Calculated properties

Task: estimate the GW (G₀W₀@r2SCAN) result for triclinic Mg3ZnPb2S4Se2 [P1] (cell parameters taken from Mg3ZnCd2S4Se2).
Answer: theoretical bandgap 2.90 eV

Task: estimate the hybrid DFT (HSE06) result for K4Au2PBi [Amm2] (-2% uniaxial strain along [100]).
Answer: theoretical bandgap 1.52 eV

Q: What does DFT (PBEsol) give for tetragonal NbW4Cr5 [P4/mmm]?
A: The B_0 is 284 GPa.

Q: What does DFT (r2SCAN) give for tetragonal ditantalum boride (Ta2B) [I4/mcm] (under uniaxial strain of -1.5% in the [100] direction)?
A: The unit-cell edge length c is 4.894 Å, the ρ is 15.29 g cm⁻³, the average nearest-neighbor distance ⟨d_NN⟩ is 2.455 Å, the min. Ta–1NN distance is 2.459 Å, the maximum distance from Ta to its first-shell neighbors is 3.122 Å and the mean transverse strain ε_trans is 0.313 %.
When unstrained Ta2B (I4/mcm) is measured, a = 5.783, c = 4.866 Å (diffraction). When unstrained Ta2B (tetragonal, I4/mcm) is measured, the density is 15.21 g/cm³ (theoretical density).

Q: What does hybrid DFT (HSE06) give for orthorhombic Ag2CuPS4 [Aem2]?
A: The formation energy is -0.31 eV atom⁻¹.

Task: estimate the DD-RSH-CAM result for triclinic C3H6N8 [P-1] (under an applied pressure of 0.5 GPa).
Answer: theoretical direct band gap 7.082 eV

Task: estimate the TPSS result for trigonal TlPtBiO6 [P312].
Answer: density of states within about 0.2 eV of the Fermi energy 0.177 states/eV per atom

Q: What does OFR2 give for tetragonal AgFeP [P4/nmm] (under an applied pressure of 1.5 GPa)?
A: The volume is 13.5 Å3/atom.

Q: What does r2SCAN-L give for tetragonal HfCrPt6 [P4/mmm]?
A: The total magnetic moment per atom is 0.40 μB/atom.

Q: What does rSCAN give for δ′-Ti2N [I41/amd]?
A: The density of states within about 0.2 eV of the Fermi energy is 0.426 states/eV per atom.

Task: estimate the DFT (r2SCAN) result for LuSc5Se4Te4 [P-1].
Answer: volume 26.6 Å3/atom

Q: What does hybrid DFT (HSE06) give for cubic La2Zr2S7 [Fd-3m]?
A: The theoretical direct band gap is 2.293 eV.

Q: What does GFN1-xTB (tight binding) give for Pb3HgTe4 [P-1] (C2/m order)?
A: The volume is 29.5 Å3/atom.

Task: estimate the DFT (LDA) result for tetragonal C24H20Si [P-42_1c] ((110) plane strained biaxially by +1%).
Answer: theoretical bandgap 3.99 eV

Task: estimate the MS0 result for tetragonal lead orthogermanate (Pb2GeO4) [I4/mmm].
Answer: m_e* 0.27 m0

Task: estimate the r2SCAN+rVV10 result for trigonal GeSb4Se7 [P-3m1] (under uniaxial strain of +1.5% in the [1-100] direction).
Answer: mean transverse strain ε_trans -0.464 %

Q: What does r2SCAN+rVV10 give for Ti5Mo4Co [P4/mmm]?
A: The volume is 15.1 Å3/atom.

Q: What does DFT (LDA) give for cubic Cr2Ru [Fd-3m]?
A: The density of states within about 0.2 eV of the Fermi energy is 0.777 states/eV per atom.

Task: estimate the SevenNet-0 (machine-learned potential) result for monoclinic MgCd5Se3Te3 [Pm].
Answer: Voigt–Reuss–Hill shear modulus 11.01 GPa, E_Hill 30.05 GPa, ν (Hill average) 0.365, polycrystalline P-wave velocity 3.179 km s⁻¹, shear sound speed (polycrystalline) 1.464 km s⁻¹ and Debye characteristic temperature from elastic data 153.9 K

Task: estimate the vdW-DF-C09 result for cubic NaBaHgBi [F-43m] ((111) plane strained biaxially by +0.5%) (remark: doubtful).
Answer: directionally averaged hole effective mass (harmonic mean) 0.211 m0

Q: What does DFT (r2SCAN) give for tetragonal RuIn3 [P4_2/mnm] (under uniaxial strain of -2.4% in the [100] direction)?
A: The strain energy is 5.045 meV per atom and the uniaxial stress (tension positive) is -2.939 GPa.

Q: What does DFT (PBEsol) give for tetragonal Ti4CrMoPt2 [P4/mmm]?
A: The B_0 is 200 GPa.

Q: What does DFT (LDA) give for trigonal TaNbInB [P-3m1]?
A: The density of states within about 0.2 eV of the Fermi energy is 0.253 states/eV per atom.

Q: What does PET-OMat-S (machine-learned potential) give for orthorhombic CoNi [Pnma]?
A: The volume is 10.8 Å3/atom.

Task: estimate the DFT (PBEsol) result for rhombohedral Cd2Ga2O5 [R3m] (under +5.4% shear between [0001] and [11-20]).
Answer: theoretical bandgap 0.00 eV

Task: estimate the DFT (r2SCAN) result for orthorhombic AgCNSe [Pnnm].
Answer: m_e* 0.52 m0

Q: What does DFT (r2SCAN) give for Ca2AlTaO6 [Fm-3m] (on the lattice of Sr2AlTaO6)?
A: The m_e* is 0.85 m0.

Task: estimate the evGW@r2SCAN result for cubic perovskite potassium manganese chloride ((111) plane strained biaxially by -1%).
Answer: theoretical bandgap 7.12 eV

Task: estimate the PET-OMat-S (machine-learned potential) result for trigonal La9Co2Sn3 [P-3m1].
Answer: formation energy -0.45 eV atom⁻¹

Task: estimate the hybrid DFT (HSE06) result for NaCl-type strontium oxide.
Answer: volume 17.2 Å3/atom
Measurements on it find a volume of 14.99 Å³/atom (diffraction).

Q: What does DFT (LDA) give for tetragonal vanadium disilicide (VSi2) [I4/mmm]?
A: The volume is 12.3 Å3/atom.
In experiments on VSi2 (P6422), the volume is 12.82 Å³/atom (diffraction).

Q: What does HSE06+D3 give for cubic silicon tetrachloride (SiCl4) [I-43m] (remark: doubtful: two programs disagree under rev-vdW-DF2)?
A: The volume is 36.6 Å3/atom.